DFT results

Q: What does r2SCAN meta-GGA give for Ga$_4$InLi$_2$ (space group C2/m, no. 12)?
A: The calculated band gap is 0.00 eV.

Q: What does rVV10 give for C$_{30}$H$_{20}$ (space group P$\bar{1}$, no. 2) (at 2 GPa) (remark: doubtful: the cell isn't fully relaxed)?
A: The mean atomic volume is 8.7 Å3/atom.

Q: What does HSE06+D3 give for C$_{18}$H$_{12}$F$_4$ (space group P$\bar{1}$, no. 2) (-2% uniaxial strain along [010])?
A: The calculated band gap is 2.34 eV.

Q: What does MVS give for orthorhombic molybdenum monoboride (+1.6% uniaxial strain along [010], other dimensions held) (remark: doubtful: the k-mesh, or the interpolation on it, may be too coarse)?
A: The electronic DOS in a window of about ±0.2 eV centered on the Fermi energy is 0.466 states/eV per atom and the average v$_F$ is 5.742 10⁵ m/s.

Task: estimate the r2SCAN meta-GGA result for Co$_2$IrW (space group Cmcm, no. 63) (-0.8% biaxial strain in the (010) plane).
Answer: magnetization M 0.36 μB per atom

Q: What does rev-vdW-DF2 give for Br$_4$Cl$_2$Sn$_3$ (space group P$\bar{3}$m1, no. 164)?
A: The median optical excitation energy is 4.852 eV and the directional harmonic mean hole mass ⟨1/m$_h$*⟩⁻¹ is 1.478 m_e.

Q: What does GGA-PBEsol give for C$_2$Lu$_2$N$_4$O (space group C2/c, no. 15)?
A: The calculated direct band gap is 3.678 eV.

Measurements on C20H20S2 (P-1) find a volume of 10.03 Å³/atom (300 K, diffraction).
Task: estimate the r2SCAN+D3(BJ) result for C20H20S2 (space group P-1).
Answer: mean atomic volume 9.4 Å3/atom

Task: estimate the rigid-ion Morse (force field) result for Cr$_2$NiO$_6$Sn (space group R3, no. 146) (+1.5% biaxial strain in the (11-20) plane).
Answer: total energy per atom referenced to zero strain 4.983 meV atom⁻¹ and average in-plane stress (σ$_{xx}$ + σ$_{yy}$)/2 (tensile > 0) 4.969 GPa

Task: estimate the MACE-MPA-0+D3(BJ) (machine-learned potential) result for Ba2LaTaO6 (space group C2/m).
Answer: E$_f$ -3.33 eV/atom

Task: estimate the PBEsol+D3(BJ) result for C$_4$H$_6$AuF$_6$N$_2$P (space group Pa$\bar{3}$, no. 205) (+2% uniaxial strain along [110]) (remark: doubtful: the cells may differ in a second way, such as a distortion that only some of them made, so their differences needn't come from the stated change).
Answer: calculated direct band gap 4.604 eV

Q: What does r2SCAN-L give for Cd$_2$PbSe$_4$Sn (space group Pmm2, no. 25) (remark: doubtful: the gap is so narrow that the bands may be crossed or inverted)?
A: The calculated band gap is 0.11 eV.

Task: estimate the rev-vdW-DF2 result for AsB$_2$Ga$_2$N$_3$ (space group P3m1, no. 156) (at 6 GPa).
Answer: R at 589 nm 59.23 %, index of refraction n for 589 nm light 1.359, k (589 nm) 2.787, index of refraction n for 193 nm light 1.310 and k (193 nm) 1.687

Task: estimate the GGA-PBEsol result for Ge$_2$SeSnTe$_2$ (space group I4/mmm, no. 139).
Answer: elastic stiffness constant C$_{44}$ 15.46 GPa, VRH Poisson's ratio 0.244, polycrystalline longitudinal sound velocity 3.977 km/s, v$_t$ (polycrystal) 2.313 km/s and θ$_D$ from elastic constants 258.1 K

Q: What does vdW-DF-cx give for Bi$_4$Ga$_7$P$_2$Sb (space group R3m, no. 160)?
A: The electronic DOS in a window of about ±0.4 eV centered on the Fermi energy is 0.117 states/eV per atom.

Q: What does r2SCAN meta-GGA give for BaMgSr$_2$Te$_4$ (space group Cmmm, no. 65) (P2/m order with 62% unlike pairs)?
A: The mean atomic volume is 36.2 Å3/atom.